Calculated properties

GGA-PBE predicts that LuRb3Br6 (R-3c, #167) has a volume per atom of 41.7 Å³/atom.
r²SCAN predicts that BiMg2GaS5 (P3m1) has a calculated energy band gap of 1.32 eV.
GGA-PBE predicts that LiCrC2N4 (Pnnm, #58) has a volume per atom of 10.3 Å³/atom.
r²SCAN gives ReLiF8 (P4/nnc, #126) a formation enthalpy of -2.35 eV/atom.
HSE gives GeO2 (R3) a volume per atom of 18.1 Å³/atom. Experiment gives GeO2 (P42/mnm) a volume of 9.21 Å³/atom (diffraction).
PBE against the same structure gives ZnNa2O2 (Ibam, #72) (compare: structure) a ΔE_PBE relative to the trial's reported lower-energy structure of 22 meV per atom.
r2SCAN+U predicts that Cs3CoO3(O3) (C2/m) has a density ρ of 4.12 g/cm^3.
r2SCAN+rVV10 predicts that cubic CdF2 has a calculated energy band gap of 3.77 eV. As measured, it has a band gap of 8.0 eV (approximate value).